{"formula": "TiZr2V", "sg": "F-43m, cubic", "case": "cell parameters taken from TiNb2V", "xc": "DFT (PBEsol)", "density of states within about 0.2 eV of the Fermi energy [states/eV per atom]": 1.679, "average band velocity magnitude at E_F [10⁵ m/s]": 3.441, "Drude ħω_p (rms average over x, y and z) [eV]": 6.339, "product of resistivity and electron mean free path, averaged over directions [10⁻¹⁶ Ω m²]": 5.023}
{"formula": "Ir3Cu", "sg": "P4/mmm", "xc": "SevenNet-0 (machine-learned potential)", "elastic stiffness c44 [GPa]": 68.87, "Poisson's ratio (Hill)": 0.410, "longitudinal wave speed c_L in a polycrystal [km/s]": 4.383, "transverse wave speed c_T in a polycrystalline solid [km/s]": 1.715, "Debye temperature derived from elastic moduli [K]": 238.4}
{"formula": "alpha-boron", "case": "uniaxial [11-20] strain of +2.25%", "xc": "DFT (PBEsol)", "total (electronic + ionic) dielectric constant": 9.7, "experiment": "unstrained B (phase not stated): static permittivity 13 (at 0.5 MHz)"}
{"formula": "Te2Se", "sg": "P63mc, hexagonal", "case": "uniaxial [1-100] strain of +3%", "xc": "PET-OMat-S+D3(BJ) (machine-learned potential)", "remark": "without LO-TO splitting", "top zone-centre optical mode [cm⁻¹]": 204}
{"formula": "RbLi2F3", "sg": "I4/mmm, tetragonal", "xc": "DFT (PBEsol)", "formation energy per atom [eV atom⁻¹]": -2.86}
{"formula": "ScGaAlN3", "sg": "Imm2, orthorhombic", "xc": "PET-OMat-S (machine-learned potential)", "bulk modulus B [GPa]": 212}
{"formula": "TiAs2O6H2", "sg": "P-3, trigonal", "case": "cell parameters taken from TiAs2O6F2", "xc": "G0W0+BSE", "ground-state direct-exciton binding energy [eV]": 1.465, "E_X (lowest bright state) [eV]": 4.188, "refractive index at λ = 589 nm from the Bethe–Salpeter equation": 1.977}
{"formula": "SrAgSi", "sg": "I-4m2, tetragonal", "xc": "PET-MAD-S 1.6 (machine-learned potential)", "formation energy per atom [eV atom⁻¹]": -0.39}
{"formula": "CdZn3SeS3", "sg": "Amm2, orthorhombic", "xc": "PET-MAD-S 1.6 (machine-learned potential)", "Debye temperature derived from elastic moduli [K]": 286.6}
{"formula": "In3Ga5Se5S3", "sg": "P3m1", "case": "at 2 GPa", "xc": "HSE06+D3(BJ)", "lowest zone-centre optic mode frequency (negative when imaginary) [cm⁻¹]": 19.55}
{"formula": "Nb3Mo3RuRh", "sg": "Pmm2, orthorhombic", "xc": "PET-OMat-S (machine-learned potential)", "volume [A^3/atom]": 16.3}
{"formula": "YZrAg2", "sg": "Amm2, orthorhombic", "xc": "hybrid DFT (HSE06)", "volume [A^3/atom]": 22.4}
{"formula": "CuGa3Sb2Te2", "sg": "P-4m2", "xc": "DFT (PBEsol)", "bulk modulus B [GPa]": 53}
{"formula": "NbVPt3Zn", "sg": "I4/mmm, tetragonal", "xc": "SevenNet-0 (machine-learned potential)", "polycrystalline shear modulus in the Voigt-Reuss-Hill approximation [GPa]": 41.15, "VRH Young's modulus [GPa]": 115.7, "maximum phonon frequency at Γ (simulation cell) [cm⁻¹]": 184.2, "ΔH_mix relative to V2Pt3Zn (P4/mmm) and Nb2Pt3Zn (P4/mmm) [meV atom⁻¹]": -0.128, "Poisson's ratio (Hill)": 0.405, "longitudinal wave speed c_L in a polycrystal [km/s]": 4.264}
{"formula": "La2YScO6", "sg": "P1, triclinic", "xc": "MACE-MPA-0 (machine-learned potential)", "volume [A^3/atom]": 15.9}
{"formula": "Mo2N", "sg": "Pnnm", "xc": "DFT (PBEsol)", "volume [A^3/atom]": 11.9, "experiment": "Mo2N (I41/amd): volume 11.76 Å³/atom (diffraction)"}